* HfTiCu [Cmmm]: DFT (PBEsol) ΔEf -0.1 eV/atom
* pyrite-type PbO₂: vdW-DF3-opt1 Voigt–Reuss–Hill shear modulus 62.05 GPa, E_VRH 163.9 GPa, elastic constant C11 219.2 GPa, elastic constant C12 118.7 GPa, elastic constant C44 71.46 GPa, νH 0.321
* rhombohedral InGa₃BP₅ [R3m, #160], -0.75% biaxial strain parallel to (112̄0): BEEF-vdW calculated E_gap 0.2 eV
* tetragonal NiPd₂Co [I4/mmm, #139]: PET-OMat-S (machine-learned potential) Voigt–Reuss–Hill shear modulus 77.34 GPa, E_VRH 199.6 GPa, elastic constant C11 228.4 GPa, elastic constant C12 120.3 GPa, elastic constant C13 129.2 GPa, elastic constant C33 215.2 GPa
* tetragonal K₂CuAuBr₆ [I4/mmm, #139]: HSE06 hybrid DFT calculated minimum direct energy gap 0.829 eV
* Ta3Pb [I-42m], -4.5% biaxial strain in the (110) plane: HISS average DOS within approximately ±0.4 eV of the Fermi level 0.473 states/eV per atom, E(ε) − E(0) 63.89 meV atom⁻¹, direction-averaged in-plane stress σip (positive for tension) -8.640 GPa
* BaIn4Sb2 [C2/m]: DFT (PBEsol) shortest Ba–neighbor distance in the first coordination shell 3.581 Å, maximum first-shell Ba–neighbour separation r_max 4.178 Å
* trigonal La₂Pd₆In [P3̄m1, #164]: SevenNet-0 (machine-learned potential) (remark: without LO-TO splitting) highest-frequency Γ mode without LO–TO splitting 184 cm^-1
* orthorhombic Tl₃AlSn₄ [Cmmm, #65]: r2SCAN meta-GGA (remark: doubtful) average DOS within approximately ±0.2 eV of the Fermi level 0.392 states/eV per atom
* γ-TeO₂ [P2₁2₁2₁, #19], [001] axis strained uniaxially by -1%: DSH+SOC calculated E_gap 5.0 eV; vs experiment: TeO2 (P41212): optical gap 3.69 eV (from a Tauc plot for an indirect gap, at room temperature, by diffuse reflectance, on a powder)
* monoclinic LuScTa₂O₈ [P2, #3], -0.75% biaxial strain parallel to (100): MACE-MPA-0 (machine-learned potential) average volume per atom 12 Å³/atom
* In4Ga2P3As3 [P-4m2]: DFT (PBEsol) elastic Debye temperature θD 291.0 K
* rhombohedral Ba₂PdTe [R3̄m, #166]: r2SCAN meta-GGA ΔEf -1.2 eV/atom
* monoclinic TlGaAl₃O₈ [Cm, #8]: WC (remark: doubtful: it includes the strain energy of another functional's geometry) ΔEf -2.1 eV/atom
* monoclinic La₂YAu₃O₆ [C2/m, #12]: DFT (PBEsol) average volume per atom 18 Å³/atom
* tetragonal BaCuCrAs₂ [I4̄m2, #119], ferromagnetic alignment: DFT (PBEsol) average volume per atom 21 Å³/atom
* BeTe [F-43m], +4.5% shear strain between [110] and [001]: r2SCANh calculated E_gap 2.6 eV; vs experiment: unstrained BeTe (zinc blende, F-43m): band gap 2.8 eV (300 K, indirect, optical reflection)
* tetragonal RbAuF₄ [P4/mmm, #123]: r2SCAN meta-GGA average volume per atom 19 Å³/atom; vs experiment: RbAuF4 (I4/mcm): volume 18.86 Å³/atom (diffraction)
* monoclinic Ti₄PtS₁₀ [C2/m, #12], under biaxial strain of +3% in the (001) plane, other dimensions fixed: rev-vdW-DF2 calculated E_gap 0.2 eV
* B-type Sc₂O₃ [C2/m, #12], under an applied pressure of 6 GPa: HSE06 hybrid DFT average volume per atom 11 Å³/atom; vs experiment: Sc2O3 (Ia-3) at ambient pressure: volume 11.89 Å³/atom (296 K, diffraction)
* tetragonal Hf₄MoGe₃ [I4/mcm, #140]: HSE06 hybrid DFT calculated E_gap 0.0 eV
* monoclinic CdHgZn₂S₄ [C2, #5]: N12 calculated E_gap 1.4 eV
* monoclinic Hf₄SnS₁₀ [C2/m, #12]: PET-OMAD-S+D3(BJ) (machine-learned potential) average volume per atom 21 Å³/atom
* CsNa2NbSe4 [I-42m]: AK13 conduction-band effective mass 1.65 m0
* tetragonal GdLa₂O₄Cl [P4/mmm, #123]: DFT (PBEsol) (remark: without LO-TO splitting) highest-frequency Γ mode without LO–TO splitting 543 cm^-1
* tetragonal FePd₃Ni₄ [I4/mmm, #139]: r2SCAN meta-GGA elastic constant C13 163.1 GPa, elastic constant C33 255.2 GPa, elastic constant C44 116.5 GPa, maximum local spin moment 3.333 Bohr magnetons, νH 0.312, polycrystalline longitudinal sound velocity 5.519 km/s
* CaMgY2O8 [Cm]: DFT (PBEsol) ΔEf -2.4 eV/atom
* tetragonal VPd₂Ge [I4/mmm, #139]: OFR2 (remark: not the ground state) magnetization M 0.3 μB per atom
* orthorhombic CoIn₂ [Fddd, #70]: HISS average volume per atom 18 Å³/atom; vs experiment: volume 18.46 Å³/atom (diffraction)
* trigonal Cr₄Zn₂CS [P3̄m1, #164]: r2SCAN meta-GGA (remark: not the ground state; doubtful: it relaxed to a cell whose proportions differ from the given one's by over 8%) bulk elastic modulus 91 GPa
* Ni3Ga [I4/mmm]: HSE06 hybrid DFT average volume per atom 11 Å³/atom
* monoclinic Pt₂S₃Te [C2/m, #12]: DFT-LDA (remark: doubtful: it includes the strain energy of another functional's geometry) configurational energy (Pm ordering taken as zero) 0.708 meV atom⁻¹